{"formula": "Mo5Cr3", "sg": "Cmmm", "xc": "r²SCAN", "atomic volume [Å³ per atom]": 14}
{"formula": "RhCaF6", "sg": "P312, No. 149", "xc": "r²SCAN", "atomic volume [Å³ per atom]": 14}
{"formula": "PdTi2C", "sg": "Cmcm, No. 63", "xc": "r²SCAN", "atomic volume [Å³ per atom]": 13}
{"formula": "Pd3NiTi2ZrAs4", "sg": "Pm, No. 6", "xc": "r²SCAN", "atomic volume [Å³ per atom]": 17}
{"formula": "TiAg2I6O18", "sg": "R-3, No. 148", "xc": "r²SCAN", "atomic volume [Å³ per atom]": 14, "experimental value": "volume 14.42 Å³/atom (293 K, diffraction)"}
{"formula": "CaNi2Ge", "sg": "P63/mmc", "xc": "r²SCAN", "atomic volume [Å³ per atom]": 17}
{"formula": "Ir5RhTa6", "sg": "Immm, No. 71", "xc": "r²SCAN", "atomic volume [Å³ per atom]": 16}
{"formula": "Y2CuGeBi", "sg": "P6_3/mmc, No. 194", "xc": "r²SCAN", "atomic volume [Å³ per atom]": 24}
{"formula": "Ga4IrRu2Sr", "sg": "R-3m, No. 166", "xc": "r²SCAN", "atomic volume [Å³ per atom]": 18}
{"formula": "cubic BiK3", "xc": "r2SCAN+rVV10", "atomic volume [Å³ per atom]": 39, "experimental value": "BiK3 (P63/mmc): volume 45.17 Å³/atom (diffraction)"}
{"formula": "Cu2LaGe2", "sg": "P4/nmm, No. 129", "xc": "r²SCAN", "atomic volume [Å³ per atom]": 18}
{"formula": "Ca3Ni2Pt7", "sg": "R-3m", "xc": "r²SCAN", "atomic volume [Å³ per atom]": 18}
{"formula": "IrCuCsS3", "sg": "P2_1/m, No. 11", "xc": "r²SCAN", "atomic volume [Å³ per atom]": 23}
{"formula": "TiAg8Se6", "sg": "Pmn2_1, No. 31", "xc": "r²SCAN", "atomic volume [Å³ per atom]": 22}
{"formula": "tungsten bronze Nb4TiBa3O15", "xc": "r²SCAN", "atomic volume [Å³ per atom]": 14}
{"formula": "PdNb8Si2Sb4", "sg": "I-42m, No. 121", "xc": "r²SCAN", "atomic volume [Å³ per atom]": 18}
{"formula": "TTCP (Ca4O9P2)", "xc": "r²SCAN", "atomic volume [Å³ per atom]": 13, "experimental value": "volume 13.29 Å³/atom (diffraction)"}
{"formula": "KOs2O8", "sg": "P-1", "xc": "r2SCAN+rVV10", "atomic volume [Å³ per atom]": 16}
{"formula": "Zn2Rh2W", "sg": "Cmmm, No. 65", "xc": "r²SCAN", "atomic volume [Å³ per atom]": 15}
{"formula": "HfSrNaSbO6", "sg": "F-43m, No. 216", "xc": "r²SCAN", "atomic volume [Å³ per atom]": 13}
{"formula": "AlZn2Cu8", "sg": "Immm, No. 71", "xc": "r²SCAN", "atomic volume [Å³ per atom]": 13}
{"formula": "PtTe", "sg": "P4_2/mmc, No. 131", "xc": "r2SCAN+rVV10", "atomic volume [Å³ per atom]": 26, "experimental value": "PtTe (P63/mmc): volume 19.93 Å³/atom (diffraction)"}
{"formula": "Pd4Sc3Y", "sg": "P4/mmm, No. 123", "xc": "r²SCAN", "atomic volume [Å³ per atom]": 19}
{"formula": "Ga2InBaGe", "sg": "Imm2, No. 44", "xc": "r²SCAN", "atomic volume [Å³ per atom]": 25}